Calculated properties

At the MACE-MPA-0 (machine-learned potential) level, LuAu2AgGa2 (P-3m1) (remark: without LO-TO splitting) shows an ω_max(Γ) of 163 1/cm. According to PET-OMat-S (machine-learned potential), Cu3AuAl4 (P4/mmm) (remark: doubtful: it relaxed to a cell whose proportions differ from the given one's by over 8%; without LO-TO splitting) has an ω_max(Γ) of 268 1/cm. According to PBEsol, Al5PAsSb3 (Imm2) (at 1 GPa) (remark: without LO-TO splitting) has an ω_max(Γ) of 391 1/cm. At the PBEsol level, CuYTe2 (R3m) (remark: without LO-TO splitting) shows an ω_max(Γ) of 222 1/cm. At the r²SCAN level, SrZnGaGe2 (I-4m2) (remark: without LO-TO splitting) shows an ω_max(Γ) of 217 1/cm. According to MACE-MPA-0 (machine-learned potential), SbPO4 (Cmcm) (remark: without LO-TO splitting) has an ω_max(Γ) of 986 1/cm. In experiments on SbPO4 (monoclinic layered, P21/m), the highest zone-centre phonon is 1053 cm⁻¹ (powder, 300 K, Raman scattering). At the r2SCAN+D3(BJ) level, MgCdZn2Te4 (Amm2) (remark: without LO-TO splitting) shows an ω_max(Γ) of 277 1/cm. According to PBEsol, Ga2BN2P (Imm2) (remark: without LO-TO splitting) has an ω_max(Γ) of 820 1/cm.